Computed values

[HSE] monoclinic Co3Au3Sn2 [Pm], +2% uniaxial strain along [010]: calculated E_g = 0.00 eV
[MN15-L] β-acetonitrile (C2H3N) [Cmc21], at 3 GPa: calculated E_g = 6.77 eV
[HSE] wurtzite-derived beta-CuGaO2: calculated E_g = 1.28 eV [measured: band gap = 1.47 eV (powder, diffuse reflectance absorption edge)]
[MS0] hexagonal diamond Si [P63/mmc], +2.25% shear strain between [0001] and [1-100]: calculated E_g = 1.05 eV [measured: unstrained Si (4-layer polytype, P63/mmc): band gap = 1.2 eV (optical transmission)]
[HSE] tetragonal Ag12Bi3Sn [P4/mmm]: calculated E_g = 0.00 eV
[LDA] cubic In2Ge2O7, +1.5% biaxial strain in the (111) plane: calculated E_g = 1.27 eV [measured: unstrained In2Ge2O7 (C2/m): band gap = 4.43 eV]
[BEEF-vdW] Fe2S3N [Pm]: calculated E_g = 0.00 eV
[r²SCAN] orthorhombic RuNiCu [Imm2], +1.6% uniaxial strain along [010]: calculated E_g = 0.00 eV